First-principles data

| Compound | Symmetry | System | expt. | Method | Remark | Result |
|---|---|---|---|---|---|---|
| Al2LuLaO6 | I-42m | +2.4% [001] uniaxial strain | - | PBE | - | directional harmonic mean hole mass ⟨1/m_h*⟩⁻¹ 0.946 mₑ; ΔE vs. the undeformed cell 4.839 meV atom⁻¹; uniaxial tensile stress (negative in compression) 6.132 GPa |
| Sn2SeTe3 | P3m1 | - | - | PBE | doubtful: it includes the strain energy of another functional's geometry | heat of formation -0.06 eV atom⁻¹ |
| MoTi2HfSi4 | Pmmm | - | - | optB86b-vdW | - | average DOS within approximately ±0.2 eV of the Fermi level 0.599 states/eV per atom |
| cubic double perovskite MoZnSr2O6 | - | under uniaxial strain of +2% in the [001] direction, other dimensions fixed | unstrained MoZnSr2O6 (I4/m): band gap = 2.7 eV (powder, diffuse reflectance) | GLLB-SC | - | calculated energy gap 3.76 eV |
| Co3Ti3Ge2Si | P-62m | - | - | LDA | - | average DOS within approximately ±0.2 eV of the Fermi level 0.849 states/eV per atom; maximum atom-resolved spin moment 0.000 μ_B |
| ordered InTe0.5S0.5 | Fmmm | +2% (010) biaxial strain | - | SevenNet-l3i5 (machine-learned potential) | - | ΔE vs. the undeformed cell 2.903 meV atom⁻¹; mean biaxial stress (tension positive) 0.736 GPa |
| TaSiC2 | P3m1 | - | - | PBE | - | average volume per atom 12.5 Å3/atom |
| FeSrCO2 | P4/mmm | - | - | SevenNet-l3i5 (machine-learned potential) | - | compression modulus 151 GPa |
| GeSSe | P3m1 | -0.5% [1-100] uniaxial strain | - | PBE+D3 | - | lowest Γ-point phonon frequency excluding acoustic modes (imaginary reported as negative) 142.2 cm^-1 |
| Nb7ZrN8 | Cmmm | - | - | r2SCAN | - | average DOS within approximately ±0.4 eV of the Fermi level 0.430 states/eV per atom |
| GaAlMn6C2 | Fm-3m | +1.6% [111] uniaxial strain | - | PBE | doubtful | average DOS within approximately ±0.2 eV of the Fermi level 0.738 states/eV per atom |
| ZnCaO2 | R-3m | - | - | LDA | doubtful | directional harmonic mean hole mass ⟨1/m_h*⟩⁻¹ 0.902 mₑ |
| GaCuSTe | Aem2 | - | - | PET-MAD-S 1.6 (machine-learned potential) | - | compression modulus 61 GPa |
| tetragonal ZrO2 | - | - | static permittivity = 26 (tetragonal, ceramic, 298 K, at 100 kHz) | r2SCAN | doubtful: two programs disagree under PBEsol | static dielectric constant ε_0 55.9 |
| AgInS2 | Fdd2 | - | AgInS2 (chalcopyrite, I-42d): density = 5 g/cm³ (low-temperature form) | PBEsol | - | cell parameter a 8.206 Å; b 8.207 Å; length of lattice vector c 11.33 Å; theoretical density 4.992 g/cm³; mean nearest-neighbour distance 2.485 Å |
| BaS | P63/mmc | +2.4% uniaxial strain along [1-100], other dimensions held | unstrained BaS (Fm-3m): band gap = 3.78 eV | PBE | - | calculated energy gap 2.35 eV |
| Ge5Si | Imm2 | -0.75% (001) biaxial strain | - | optB86b-vdW | - | average volume per atom 23.0 Å3/atom |
| AlTa8TiC6 | P-6m2 | - | - | LDA | - | magnetization M 0.00 μB per atom |
| CuAu-ordered GaAlN2 | P-4m2 | +3% shear strain between [110] and [001] | - | PBEsol | - | calculated smallest direct gap 2.735 eV |
| Al2TlKF8 | Cmmm | +1% (001) biaxial strain | - | PBEsol | - | directional harmonic mean hole mass ⟨1/m_h*⟩⁻¹ 1.422 mₑ; ΔE vs. the undeformed cell 0.636 meV atom⁻¹; mean biaxial stress (tension positive) 1.259 GPa |
| Al3PAs2 | I-4m2 | - | - | SCAN | - | heat of formation -0.65 eV atom⁻¹ |
| alpha-Sn2P2O7 | P21/c | - | - | PBEsol | - | heat of formation -1.99 eV atom⁻¹ |
| fluorite-type Sn2Pt | - | - | - | PET-MAD-S 1.6 (machine-learned potential) | - | G_VRH 22.62 GPa; Hill Young's modulus E_H 61.87 GPa; C11 122.4 GPa; C12 55.48 GPa; C44 17.33 GPa; isotropic Poisson ratio (VRH) 0.367 |
| ordered Hf0.5Zr0.5O2 | P-4m2 | - | - | SevenNet-l3i5 (machine-learned potential) | - | lowest Γ-point phonon frequency excluding acoustic modes (imaginary reported as negative) 37.39 cm^-1 |
| Nb2Hg | P63/mmc | - | - | MACE-MPA-0 (machine-learned potential) | - | G_VRH 40.86 GPa; Hill Young's modulus E_H 113.0 GPa; C11 218.5 GPa; C12 163.7 GPa; C13 91.26 GPa; C33 325.7 GPa |
| Cs3As | P63/mmc | - | Cs3As (P63cm): volume = 46.77 Å³/atom (293 K, diffraction) | PET-OMat-S (machine-learned potential) | doubtful: it relaxed to a cell whose proportions differ from the given one's by over 8% | average volume per atom 55.1 Å3/atom |
| MoHfAg2F12 | Cmmm | -2% [010] uniaxial strain | - | PBE0 | doubtful: the step to a band edge, which was taken from another method's bands, may not hold here | calculated energy gap 1.38 eV |
| Zr2SnCaS6 | P4/mmm | - | - | SCAN | - | calculated smallest direct gap 0.985 eV |
| V5TaC4Si2 | P-3m1 | - | - | PBE | - | average DOS within approximately ±0.4 eV of the Fermi level 0.639 states/eV per atom |
| ZrMgO3 | Cm | -2.4% (001) biaxial strain | - | HSE06@PBE | - | calculated smallest direct gap 4.840 eV |
| Sn2Ge2SeTe3 | Cm | -3% [001] uniaxial strain | - | PBE | - | ΔE vs. the undeformed cell 2.694 meV atom⁻¹; uniaxial tensile stress (negative in compression) -0.872 GPa |
| InGaPAs | R3m | on the lattice of InGaPSb | - | HSE06 | - | calculated smallest direct gap 0.167 eV |